Simulation summary

YSc2N3 (Cmcm) by r2SCAN meta-GGA (remark: doubtful) => static relative permittivity 87
ZnSnPAs (R3m) by DFT (PBEsol) => near-Fermi-level density of states (DOS, window half-width ≈ 0.2 eV) 0.126 states/eV per atom
HfTiO4 (P-42_1m), -1% [100] uniaxial strain by DFT (PBE) => harmonic average of the effective mass of holes over crystal directions 2.466 m_0, E(ε) − E(0) 0.553 meV atom⁻¹, applied uniaxial stress (σ > 0 for tension) -1.393 GPa
SiGa (I-4m2) by DFT (PBEsol) => mass density 4.908 g/cm³, c-axis lattice parameter 2.692 Å, mean bond length between the Ga site and its 6 nearest neighbours 2.610 Å
diamond (C), +3% [001] uniaxial strain by DFT (PBEsol) => E(ε) − E(0) 15.82 meV atom⁻¹, applied uniaxial stress (σ > 0 for tension) 30.42 GPa
NdGeSi (Imma), under biaxial strain of -4.5% in the (001) plane, other dimensions fixed by DFT (PBE) => net magnetization 1.1 Bohr magnetons per atom
Fe7Ni (C2/m), under biaxial strain of +2% in the (001) plane, other dimensions fixed by EAM (force field) => E(ε) − E(0) 13.38 meV atom⁻¹, mean in-plane stress (negative in compression) 8.817 GPa
HgBe3S4 (Pm), at 4.5 GPa by PW91 => calculated VBM–CBM gap 1.8 eV
La2Au4AgIn (R-3m) by DFT (PBEsol) => near-Fermi-level density of states (DOS, window half-width ≈ 0.2 eV) 0.519 states/eV per atom
ScGaTe2H2 (Pmm2) by PET-MAD-S 1.6 (machine-learned potential) (remark: without LO-TO splitting) => maximum zone-center phonon frequency (no LO-TO splitting) 1514 cm-1
CaMgZnN2 (P2/c), fixed SrMgZnN2 cell by DFT (PBE) => electron effective mass 0.13 m_0
GaAl2N3 (I-4m2) by PET-MAD-S 1.6 (machine-learned potential) => mean atomic volume 11 Å³ per atom
antiperovskite ErRh3C by DFT (PBEsol) (remark: without LO-TO splitting) => maximum zone-center phonon frequency (no LO-TO splitting) 384 cm-1
Ba2NiWO6 (Fm-3m) by r2SCAN meta-GGA (remark: doubtful) => electron effective mass 0.89 m_0
HfZrSe4, two-dimensional (2D) nanosheet by DFT (PBEsol) (remark: doubtful) => electron effective mass 0.28 m_0
NbCo2Pt (P4/mmm) by DFT-LDA => net magnetization 0.1 Bohr magnetons per atom
MgGeN2 (P3m1) by PET-OMat-S+D3(BJ) (machine-learned potential) => mean atomic volume 12 Å³ per atom
VB (Fm-3m) by DFT (PBEsol) => mean atomic volume 10 Å³ per atom [lab value: VB (Cmcm): volume 9.16 Å³/atom (295 K, diffraction)]
SrAg4CTe (R3m) by AM05 => formation energy per atom 0.3 eV atom⁻¹
Tb3Co6Ge2 (Im-3m) by DFT (PBE) => formation energy per atom -0.4 eV atom⁻¹
TaNbP2 (P-6m2), +0.75% biaxial strain in the (0001) plane by DFT (PBEsol) => mean atomic volume 16 Å³ per atom
zinc-blende BP (F-43m), under biaxial strain of -4.5% in the (111) plane, other dimensions fixed by PBE0 => calculated VBM–CBM gap 2.2 eV [lab value: unstrained BP (F-43m): band gap 2.0 eV (300 K)]
YAlO3 (R32), at 4 GPa by DFT (PBEsol) => softest optical mode frequency at q = 0 (negative if unstable) 121.9 cm-1, ε∞ (isotropic average) 3.964, direction-averaged n(0) 1.991, birefringence Δn (ne − no) -0.084 [lab value: YAlO3 (Pnma) at ambient pressure: size of the birefringence 0.017 (single crystal, at 589 nm); YAlO3 (orthorhombic distorted perovskite (Pbnm), Pnma) at ambient pressure: electronic permittivity 3.625 (single crystal, along b, 300 K, spectroscopic ellipsometry); YAlO3 (perovskite) at ambient pressure: refractive index 1.94 (emission peak 347 nm)]
W2S3Te (P3m1), -1% [1-100] uniaxial strain by DFT-LDA => calculated Eg (direct) 1.094 eV
CuAu-ordered InGaSb2 (P-4m2) by PET-OMat-S (machine-learned potential) => mean atomic volume 33 Å³ per atom
AsNbS4 (Cm) by DFT (PBEsol) (remark: doubtful: it includes the strain energy of another functional's geometry) => formation energy per atom -0.5 eV atom⁻¹
MnGa4 (Im-3m) by DFT (PBE) => formation energy per atom -0.2 eV atom⁻¹
Nb3Au (Pm-3n) by DFT (PBEsol) => unit cell dimension a 5.170 Å, mass density 11.43 g/cm³, mean nearest-neighbour distance 2.661 Å, minimum distance from Nb to its nearest neighbors 2.585 Å, longest Nb–neighbour distance in the first coordination sphere 3.166 Å [lab value: a = 5.203 Å (A15, arc-melted, annealed in vacuum 1 week at 1400 C)]
InGa2AlAs4 (Pm) by PBE+D3 => calculated VBM–CBM gap 0.4 eV
tetragonal rutile SnO2 by DFT (PBEsol) => stiffness matrix element C33 403.9 GPa, stiffness matrix element C44 89.46 GPa, Hill-averaged Poisson ratio 0.300 [lab value: C33 449.6 GPa (single crystal), C44 103.7 GPa (single crystal), Poisson's ratio 0.291 (polycrystal, 293 K)]
LiZn3B (P6/mmm), at 3 GPa by DFT (PBE) (remark: doubtful) => near-Fermi-level density of states (DOS, window half-width ≈ 0.2 eV) 0.240 states/eV per atom
In2GeHfO7 (Cm), biaxial ε∥ = -3%, (001) plane by DFT (PBE) => mean atomic volume 14 Å³ per atom